DFT results

| Formula | Space group | System | Theory | Remark | Result | lab value |
|---|---|---|---|---|---|---|
| In2Al4AsSb5 | P1, No. 1 | neutral Al vacancy defect (Vac(Al)) (site 1 of 4), calculated in a cell of 24 atoms | SCAN | - | theoretical widest gap near the Fermi level 0.778 eV; theoretical gap between filled and empty levels 0.000 eV | - |
| BeZn6S4Te3 | Cm, No. 8 | Cd incorporated on the Zn sublattice (Cd(Zn)) (site 3 of 6), 1 out of 12 | M05-2X | - | theoretical widest gap near the Fermi level 4.252 eV; theoretical gap between filled and empty levels 4.252 eV | - |
| Ag2In2SiSe6 | Cc | Pb substituting for In (site 1 of 2), 1 in 8 | DD-PBE0 | - | theoretical widest gap near the Fermi level 0.736 eV; theoretical gap between filled and empty levels 0.000 eV | undoped Ag2In2SiSe6 (Cc): optical gap = 1.68 eV (single crystal, 300 K) |
| orthorhombic perovskite SrSnO3 | Pnma, No. 62 | Ta incorporated on the Sn sublattice (Ta(Sn)), 1 out of 8 | HSE06 hybrid DFT | - | theoretical widest gap near the Fermi level 3.562 eV; theoretical gap between filled and empty levels 0.000 eV | undoped SrSnO3 (Pnma): band gap = 3.9 eV (powder, 295 K, UV-Vis-NIR reflectance) |
| InAlSe3 (indium aluminum selenide) | - | two-dimensional crystal | HISS | - | theoretical widest gap near the Fermi level 2.311 eV; theoretical gap between filled and empty levels 2.311 eV | - |
| CaOBr | - | two-dimensional crystal | HISS | - | theoretical widest gap near the Fermi level 5.661 eV; theoretical gap between filled and empty levels 5.661 eV | - |
| BaV3O8 | P21/m | - | HSE06 hybrid DFT | - | theoretical widest gap near the Fermi level 2.983 eV; theoretical gap between filled and empty levels 2.983 eV; largest spin moment on one atom 0.757 μB | - |
| Mg2PdO4 (magnesium palladium oxide) | Imma, No. 74 | neutral O vacancy defect (Vac(O)) (next to 3 Mg and 1 Pd), calculated in a cell of 56 atoms | GGA-PBEsol | - | theoretical widest gap near the Fermi level 0.218 eV; theoretical gap between filled and empty levels 0.205 eV | - |
| GaB2P3 | Cm | neutral O interstitial, 24-atom cell | PBEsol0 | - | theoretical widest gap near the Fermi level 1.658 eV; theoretical gap between filled and empty levels 1.658 eV | - |
| intermetallic YCu4In | F-43m, No. 216 | - | r2SCAN0 | - | theoretical widest gap near the Fermi level 0.636 eV; theoretical gap between filled and empty levels 0.636 eV | - |
| Zr2SnS6 | P-3m1 | neutral Sn-on-S antisite (site 2 of 3), 36-atom cell | B3PW91 | doubtful | theoretical widest gap near the Fermi level 0.919 eV; theoretical gap between filled and empty levels 0.919 eV | - |
| WMoS2SeTe | P3m1, No. 156 | neutral Te vacancy defect (Vac(Te)) (site 2 of 2), calculated in a cell of 36 atoms | HSE06 hybrid DFT | - | theoretical widest gap near the Fermi level 0.218 eV; theoretical gap between filled and empty levels 0.218 eV | - |
| Gd2Zr2O7 (gadolinium zirconium oxide) | Fd-3m, No. 227 | S incorporated on the O sublattice (S(O)) (next to 2 Zr), 1 out of 28 | HSE06 hybrid DFT | - | theoretical widest gap near the Fermi level 4.513 eV; theoretical gap between filled and empty levels 4.513 eV; net spin moment of the cell 56 μB; largest spin moment on one atom 6.942 μB | - |
| RbKPdBr4 (rubidium potassium palladium bromide) | Pmmm, No. 47 | Na incorporated on the Rb sublattice (Na(Rb)), 1 out of 8 | RS-DDH | - | theoretical widest gap near the Fermi level 4.040 eV; theoretical gap between filled and empty levels 4.040 eV | - |
| Ba5Bi2OTe | P4/mmm, No. 123 | I incorporated on the Te sublattice (I(Te)), 1 out of 4 | HSE06 hybrid DFT | - | theoretical widest gap near the Fermi level 0.887 eV; theoretical gap between filled and empty levels 0.000 eV | - |
| YC3O6H3 | R3m | neutral H vacancy, 26-atom cell | HISS | - | theoretical widest gap near the Fermi level 4.563 eV; theoretical gap between filled and empty levels 4.563 eV; net spin moment of the cell 1 μB; largest spin moment on one atom 0.244 μB | - |